HSE06 predicts that NaLi4Mg4Zn5BeAl5Te20 in I-4 has a calculated electronic band gap of 2.74 eV.
derived from HSE06, and from the study of doping limits (r2SCAN, against HSE06's band edges) gives ZnSc4In2SnS12 in P21 a doping-limit window width of 0.57 eV.
r2SCAN gives YNiSi2 in Cmcm an E_f of -0.87 eV atom⁻¹.
r2SCAN predicts that Ti3Mo4PtB8 in Pmmm has a compression modulus of 283 GPa.
r2SCAN+rVV10 predicts that the (10-2) surface of CoRuSbTe3 in P21 (no spin) has a surface energy of 1.15 J/m^2.
r2SCAN+rVV10 predicts that PbSnNb2S4 in R-3m has a volume of 20.8 A^3/atom.
r2SCAN+U predicts that ScRhV2O8 in Pnnm has an E_f of -2.41 eV atom⁻¹.
r2SCAN+rVV10 gives Ge7Se12F4 in P-4 an E_f of -0.78 eV atom⁻¹.
r2SCAN gives the (115) surface of NaBaCuSe2 in Fddd a surface energy of 0.31 J/m^2.
HSE06 predicts that KTh2(PO4)3 (potassium dithorium phosphate) in R-3c has a calculated electronic band gap of 6.73 eV.
r2SCAN+rVV10 predicts that LaAc4Mg2AlSi2N10 in P21/m has a volume of 14.5 A^3/atom.
HSE06 gives ordered In0.5Ga0.5N in P-4m2 a calculated electronic band gap of 1.17 eV. Experiment gives In0.5Ga0.5N (alloy, wurtzite, P63mc) a band gap of 1.75 eV (film, 295 K, optical absorption).
r2SCAN+rVV10 predicts that Sc2Ge3Br12 in P31m (no spin) has an E_f of -1.21 eV atom⁻¹.
r2SCAN predicts that Ni3In2Sb in P-6m2 has an E_f of -0.24 eV atom⁻¹.
r2SCAN gives Lu7ScHf6N14 in P1 a calculated electronic band gap of 0.00 eV.
r2SCAN gives ordered In0.25Al0.75P in Pmc21 a density of 3.06 g/cm³, a formation energy with respect to competing phases of 5 meV/atom and a cohesive energy per atom of 3.99 eV atom⁻¹.
r2SCAN+rVV10 predicts that CsVN2 in Fd-3m has a density of 4.93 g/cm³, a formation energy with respect to competing phases of -195 meV/atom and a cohesive energy per atom of 4.84 eV atom⁻¹.
r2SCAN predicts that Sr5La2Pd17 in P-3m1 has a density of 8.86 g/cm³, a formation energy with respect to competing phases of 24 meV/atom, a cohesive energy per atom of 4.28 eV atom⁻¹ and a density of states at the Fermi level of 0.35 per eV per atom.
r2SCAN predicts that Ag2Nb2VO7F3 in P21 has a calculated minimum direct band gap of 1.96 eV and a calculated Eg^SOC of 1.88 eV.
r2SCAN gives RbNbO3 in Pm-3m a volume of 13.2 A^3/atom. As measured, RbNbO3 (P-1) has a volume of 17.24 Å³/atom (diffraction).
r2SCAN+rVV10 predicts that Zr2O3Te in Pca21 has a modulus of rigidity of 48 GPa and an elastic modulus of 118 GPa.
HSE06 gives AgHfF7 in P21 a calculated minimum direct band gap of 2.49 eV and a calculated Eg^SOC of 2.29 eV.
r2SCAN gives V2O5 in I4/m a net magnetic moment μ of 0.00 μB per atom.
r2SCAN gives KCaGd2ScHfO8 in P-421m a density of 6.14 g/cm³, a formation energy with respect to competing phases of 57 meV/atom and a cohesive energy per atom of 6.59 eV atom⁻¹.
r2SCAN predicts that Ti7Co6Sn7 in R3 has a compression modulus of 117 GPa.
r2SCAN gives Ru2TaO6 in P42/mnm a modulus of rigidity of 94 GPa and an elastic modulus of 251 GPa.
r2SCAN predicts that BaNb2MoO6 in Cmcm has a density of 5.87 g/cm³, a formation energy with respect to competing phases of 57 meV/atom and a cohesive energy per atom of 6.49 eV atom⁻¹.
r2SCAN+rVV10 gives IrSiTe in Fdd2 an E_f of -0.49 eV atom⁻¹.
r2SCAN+rVV10 predicts that PtAu2 in Cmcm has an E_f of 0.08 eV atom⁻¹.
the study of a defect (r2SCAN, against HSE06's band edges) gives interstitial H in RbGa3O5 in Pbcm a mid-gap defect formation energy in the most favourable chemical-potential limit of -0.06 eV.
r2SCAN gives Li2MgHfZrN4 in P3m1 a net magnetic moment μ of 0.00 μB per atom.
r2SCAN predicts that the MnPd8Cu2(51-1) surface in C2/m (remark: on (51−1), S next to Mn and Pd, H to Cu and Pd) has a H2S dissociated-state energy with the fragments next to each other (r2SCAN meta-GGA) of -1.68 eV.